Simulation summary

Calculations on MgCu2-type Al2La (at p = 3 GPa) with PET-OMAD-S (machine-learned potential) (remark: without LO-TO splitting) yield a highest phonon wavenumber at q = 0 (without LO–TO splitting) of 335 cm-1.
With PBEsol, we obtain for rock-salt ClLi in Fm-3m (-1.6% [001] uniaxial strain) (remark: without LO-TO splitting) a highest phonon wavenumber at q = 0 (without LO–TO splitting) of 247 cm-1. Measurements on ClLi (Fm-3m) find a highest zone-centre phonon of 201 cm⁻¹ (film, far-infrared transmission).